First-principles data

Y3N2Br3 (space group C2/m); HSE; theoretical Eg^dir: 3.06 eV; density ρ: 4.57 g/cm3; energy relative to competing phases: 58 meV per atom
Gd2YO3Cl3 (space group Pmmn); GGA-PBE; theoretical Eg^dir: 3.25 eV
BeF2 (space group I4132); HSE; theoretical Eg^dir: 9.94 eV
simmonsite (Na2LiAlF6); HSE; theoretical Eg^dir: 9.93 eV
beta-Ge3N4; HSE; theoretical Eg^dir: 3.70 eV
CsWOF5 (space group Imm2); HSE06+D3; theoretical Eg^dir: 6.26 eV; density ρ: 3.77 g/cm3; energy relative to competing phases: 63 meV per atom
nickel fluoride (NiF3) (space group R-3); r2SCAN+U; theoretical Eg^dir: 1.59 eV
lithium manganese chromium oxide (LiMnCrO4) (space group Imma); r2SCAN+U; theoretical Eg^dir: 1.40 eV
strontium cadmium zirconium oxide (Sr2CdZrO5) (space group Ima2); HSE; theoretical Eg^dir: 3.99 eV
Rb2WNF5 (space group I4mm); HSE; theoretical Eg^dir: 4.86 eV
barium neodymium bismuth oxide (Ba2NdBiO6) (space group Fm-3m); GGA-PBE (remark: 4f levels left out); theoretical Eg^dir: 2.12 eV
lithium aluminum sulfide (LiAlS2) (space group I-42d); HSE; theoretical Eg^dir: 4.59 eV
Cs3SbBr6 (space group R-3); HSE; theoretical Eg^dir: 3.78 eV
sodium indium sulfide (NaInS2) (space group R-3m); HSE; theoretical Eg^dir: 3.05 eV; density ρ: 4.00 g/cm3; energy relative to competing phases: -58 meV per atom
LiBH4 (space group P4_2/nmc); r2SCAN+D4; theoretical Eg^dir: 6.28 eV
high-temperature tetragonal NbO(PO4); r2SCAN+rVV10; theoretical Eg^dir: 4.02 eV
TlBa2IO6 (space group Fm-3m); HSE; theoretical Eg^dir: 3.21 eV
Li2V2O5(SO4) (space group P-3), no spin; r2SCAN+U; theoretical Eg^dir: 0.11 eV
chalcopyrite AgInS2 (space group I-42d); r2SCANh; theoretical Eg^dir: 1.47 eV; density ρ: 4.85 g/cm3; energy relative to competing phases: -40 meV per atom [measured: band gap 1.87 eV (300 K), density 4.92 g/cm³ (laforetite)]
Cd2OS (space group Pmc2_1); HSE; theoretical Eg^dir: 1.30 eV; density ρ: 5.56 g/cm3; energy relative to competing phases: 46 meV per atom
calcium cadmium arsenide (Ca2CdAs2) (space group Cmc2_1); HSE; theoretical Eg^dir: 1.55 eV; density ρ: 4.43 g/cm3; energy relative to competing phases: -55 meV per atom [measured: band gap 1.0 eV (UV/vis absorption)]
Y2TeI4 (space group P2_1/m); HSE; theoretical Eg^dir: 2.03 eV
Gd2O3 (space group Fddd); GGA-PBE; theoretical Eg^dir: 3.11 eV [measured: Gd2O3 (C2/m): optical gap 5.1 eV (roughly, at an unstated temperature, by electron energy-loss spectroscopy, on a thinned polycrystal)]
ThCmO2(BO3) (space group Cm); HSE; theoretical Eg^dir: 5.28 eV